DFT results

compound; space group; system; functional; remark; magnetic moment per atom [μ_B/atom]; observed
Fe3Sn; P63/mmc; -; PBEsol+SOC; -; 1.6; saturation moment per atom 1.7 μB (single crystal, 2 K, SQUID magnetometry)
Sr2MnO3; C2/c, monoclinic; -; r²SCAN; not the ground state; 0.8; -
NpAsS; P4/nmm, tetragonal; under biaxial strain of +1.5% in the (001) plane, other dimensions fixed; HSE; doubtful: the k-mesh, or the interpolation on it, may be too coarse; 1.3; -
CrPd4Au3; I4/mmm, tetragonal; in the ferromagnetic phase; GGA-PBEsol; -; 0.4; -